Q: What does DFT-r2SCAN give for KIn3Sn (P4/nmm)?
A: The volume per atom is 31.0 A^3/atom.

As measured, TlAuF6 (P41212) has a volume of 14.27 Å³/atom (diffraction).
Q: What does r2SCAN+rVV10 give for TlAuF6 (P41212)?
A: The volume per atom is 14.0 A^3/atom.

Q: What does DFT-HSE06 give for NaLi2PS4 (P-42m)?
A: The volume per atom is 30.6 A^3/atom.

Q: What does r2SCAN+rVV10 give for Sr3PF3 (Pm-3m)?
A: The volume per atom is 25.1 A^3/atom.